Q: What does r2SCAN give for Al3Fe4 (I4/mmm)?
A: The E_form is -0.20 eV/atom.

Task: estimate the r2SCAN result for Fe3MnBi4O12 (P1).
Answer: V/N 12.4 A^3/atom

Q: What does r2SCAN give for TiVAl2 (P4/mmm)?
A: The V/N is 15.4 A^3/atom.

Task: estimate the DD-RSH-CAM with spin-orbit coupling result for ZnTe (P6422).
Answer: theoretical VBM–CBM gap 1.48 eV
In experiments on ZnTe (cubic, F-43m), the band gap is 2.26 eV (300 K).

Task: estimate the the study of a defect in DD-RSH-CAM (with r²SCAN+rVV10's lattice and size correction) result for hydrogen in an interstitial position (H_i) in ordered Cd0.25Zn0.75Te (P-43m).
Answer: defect acceptor level above the VBM (DD-RSH-CAM) 1.30 eV, DD-RSH-CAM energy separation between the deepest defect level and the nearer of the VBM and CBM 1.20 eV, DD-RSH-CAM donor ionization energy of interstitial hydrogen (level below EC) 1.20 eV and E_f(H_i⁺) at the VBM (DD-RSH-CAM, relative to H2 gas) 1.13 eV

Q: What does HSE06 give for Al2Te2Se (Imm2)?
A: The theoretical smallest direct gap is 2.70 eV and the theoretical band gap including spin-orbit coupling is 2.58 eV.

Q: What does r2SCAN give for a (221) slab of GaPtCu2 (P4/mmm)?
A: The work function is 4.75 eV.

Task: estimate the r²SCAN+rVV10 result for the (01-1) surface of NaTi5Te10 (P-1).
Answer: work function 3.68 eV

Task: estimate the r2SCAN result for Nb2Ta2BaO6 (P4/mmm).
Answer: E_form -2.68 eV/atom

Task: estimate the r2SCAN result for a (1-10) slab of Tm8Pb15CaSb8O48 (P1).
Answer: γ_surf 0.83 J/m²

Q: What does LDA give for Ti2ZrC2 (R-3m)?
A: The density is 5.49 g/cc, the energy relative to competing phases is 105 meV atom⁻¹ and the D(EF) is 0.43 per eV per atom.

Q: What does r²SCAN+rVV10 give for the (01-1) surface of BiAu3(NO2)4(NO3)16 (P-1)?
A: The γ_surf is 0.20 J/m².

Task: estimate the r²SCAN+rVV10 result for Dy3Co3Zn (Cmcm).
Answer: V/N 18.5 A^3/atom

Task: estimate the r²SCAN+rVV10 result for TeSe (P1).
Answer: modulus of rigidity 14 GPa and E 35 GPa

Task: estimate the GLLB-SC result for Sn2SrO3 (Pcca).
Answer: theoretical Eg,dir − Eg (GLLB-SC) 0.23 eV

Q: What does the study of doping limits (r²SCAN, against HSE06's band edges) give for Sn2CdO5 (Cmcm)?
A: The CBM energy minus n-type Fermi-level pinning energy is -1.41 eV and the p-type dopability limit above the valence band edge is 1.26 eV.

Task: estimate the r2SCAN result for a (010) slab of Ga2Te3 (Cc) (remark: on (010), C next to Ga, H to Te).
Answer: r²SCAN co-adsorption energy of adjacent CH4 fragments 0.95 eV

Task: estimate the r²SCAN+rVV10 result for Li3PaS4 (P2/c).
Answer: E_form -1.70 eV/atom

Q: What does PBEsol give for Ti2CSb (P63/mmc)?
A: The modulus of rigidity is 61 GPa and the E is 162 GPa.

Q: What does r²SCANh give for GaBi6Y17O36 (P1)?
A: The E_form is -3.06 eV/atom.

Q: What does r²SCAN+rVV10 give for InMg2CuSe4 (I-42m)?
A: The modulus of rigidity is 19 GPa and the E is 51 GPa.

Q: What does HSE06+D3 give for InP?
A: The theoretical smallest direct gap is 1.59 eV, the theoretical band gap including spin-orbit coupling is 1.56 eV, the density is 4.89 g/cc and the energy relative to competing phases is -197 meV atom⁻¹.
Experimentally, it has a band gap of 1.34 eV (zincblende, 298 K, direct), a band gap of 1.35 eV (cubic (-43m)) and a density of 4.79 g/cm³ (cubic).

Task: estimate the r2SCAN result for RuMgSb (P4/nmm).
Answer: E_form -0.36 eV/atom

Task: estimate the r2SCAN result for AlNb2TaB8 (P6/mmm).
Answer: magnetic moment 0.00 μB per atom

Q: What does r²SCAN+rVV10 give for a (103) slab of Cd2KSb2 (I4/mmm)?
A: The γ_surf is 0.31 J/m².

Task: estimate the r²SCAN+U result for LiGe2VO6 (P21/c).
Answer: magnetic moment 0.00 μB per atom

Task: estimate the r²SCAN+U result for WFeSr2O6 (P21/c).
Answer: maximum magnetic moment on an individual atom 3.45 Bohr magnetons, volume magnetization μ0M 0.00 T and lowest energy among non-FM spin configurations, referenced to FM -8 meV per magnetic atom
In the lab, WFeSr2O6 (P21/c) shows an ordered moment of 3.86 μB (for Fe, 10 K, neutron powder diffraction).

Task: estimate the r²SCAN+rVV10 result for a (101) slab of tetrarooseveltite (BiAsO4).
Answer: E_vac − E_VBM 6.55 eV

Task: estimate the r2SCAN result for a (100) slab of In6Ba4O13 (Iba2).
Answer: E_vac − E_VBM 5.51 eV

Q: What does r²SCAN+rVV10 give for a (210) slab of SnCaSr (Pnma)?
A: The γ_surf is 0.82 J/m².

Q: What does r2SCAN give for Ag2HgGeSe2S2 (Pc)?
A: The magnetic moment is 0.00 μB per atom.

Q: What does r2SCAN give for Y2Sc4O9 (P-3c1)?
A: The density is 4.42 g/cc, the energy relative to competing phases is 59 meV atom⁻¹ and the cohesion energy is 7.13 eV/atom.